Calculated properties

- rutile TaO2 (P42/mnm): GGA-PBEsol volume 11.7 Å³/atom; vs expt.: TaO2 (I41/a): volume = 11.31 Å³/atom (diffraction)
- Ba2HfPbO6 (P4/mmm): GGA-PBEsol computed band gap 0.27 eV
- ScV5Si5 (C2/m): GGA-PBE volume 13.8 Å³/atom
- CrSi2-type HfSn2, under biaxial strain of +2.4% in the (0001) plane, other dimensions fixed: r²SCAN density of states within about 0.2 eV of the Fermi level 0.407 states/eV per atom, mean in-plane stress, positive in tension 5.058 GPa